YZr<sub>2</sub>VO<sub>8</sub> in No. 82, (112) facet | r2SCAN meta-GGA | surface energy γ: 1.29 J/m2
LuSn<sub>2</sub>NbO<sub>6</sub> in No. 160 | r2SCAN meta-GGA | ΔH<sub>f</sub>: -2.46 eV atom⁻¹
kagome iron monostannide in No. 191 | r2SCAN meta-GGA | mean atomic volume: 18.3 Å3/atom; vs expt.: volume = 18.15 Å³/atom (diffraction)
Li<sub>2</sub>CaMo<sub>6</sub>Se<sub>8</sub> in No. 1 | r2SCAN meta-GGA | ΔH<sub>f</sub>: -0.94 eV atom⁻¹
CoNi<sub>9</sub> in No. 4 | r2SCAN meta-GGA | density ρ: 9.19 g/cc | DOS at the Fermi level: 1.10 per eV per atom
TiW<sub>2</sub>MnFe<sub>5</sub>Al<sub>3</sub> in No. 119 | r2SCAN meta-GGA | G: 164 GPa | elastic modulus: 402 GPa
GeIr<sub>4</sub>Te<sub>7</sub> in No. 146, (10-11) facet | r2SCAN meta-GGA | surface energy γ: 0.62 J/m2
MgSi<sub>2</sub>O<sub>5</sub> in No. 60 | HSE06 hybrid DFT | calculated direct band gap: 6.89 eV